Calculations on NbOS in Cmmm (P = 9 GPa) with PBE yield a volume of 15 Å³ per atom.

With SevenNet-l3i5 (machine-learned potential), we obtain for CoZn$_{5}$O$_{6}$ in P3m1 (+1% biaxial strain parallel to (0001)) a volume of 13 Å³ per atom.

Calculations on In$_{3}$AlO$_{6}$ in R3 (uniaxial strain ∥ [1$\bar{1}$00]: +0.75%) with PBEsol yield a volume of 12 Å³ per atom.

Calculations on SnHgSeTe in P4/mmm with PBEsol yield a volume of 27 Å³ per atom.

When unstrained SiO2 (P3221) is measured, the volume is 12.54 Å³/atom (diffraction). With non-SCC DFTB (tight binding), we obtain for silica in C2 (-1% biaxial strain parallel to (001)) a volume of 16 Å³ per atom.

Calculations on TiZrTe$_{4}$ in P2/m (P = 4 GPa) with PBE+D3(BJ) yield a volume of 25 Å³ per atom.

Calculations on LiIrAu in Imma with PET-OMat-S (machine-learned potential) yield a volume of 18 Å³ per atom.

Experiment gives unstrained Gd2O3 (Ia-3) a volume of 15.70 Å³/atom (diffraction). Calculations on hexagonal gadolinium oxide in P$\bar{3}$m1 (uniaxial strain ∥ [1$\bar{1}$00]: -1.5%) with rigid-ion Morse (force field) yield a volume of 15 Å³ per atom.

Calculations on infinite-layer SrCuO2 in P4/mmm with PBE yield a volume of 14 Å³ per atom.

With PBE, we obtain for barium monoferrite (BaFe$_{2}$S$_{4}$) in I4/m a volume of 22 Å³ per atom.

Calculations on GaAlNP in P3m1 with PET-OMAD-S (machine-learned potential) yield a volume of 15 Å³ per atom.

With PBEsol, we obtain for Pd2NiCd in Pmm2 a volume of 15 Å³ per atom.